Calculated properties

trigonal HgPbS2 [P3m1] | mBJ | calculated band gap: 1.63 eV
orthorhombic lead bromide (PbBr2) [Cmce], (001) biaxial strain, ε = -0.5% | HSE06 hybrid DFT | calculated band gap: 3.23 eV [lab value: unstrained PbBr2 (Pnma): band gap = 4.1 eV (8 K, two-photon excitation spectroscopy)]
α-gallium oxide | HSE06@PBE | calculated band gap: 4.45 eV [lab value: band gap = 5.1 eV (α, corundum)]
BiPF10 [P-1], +1% biaxial strain in the (010) plane | HSE06@PBE | calculated band gap: 3.93 eV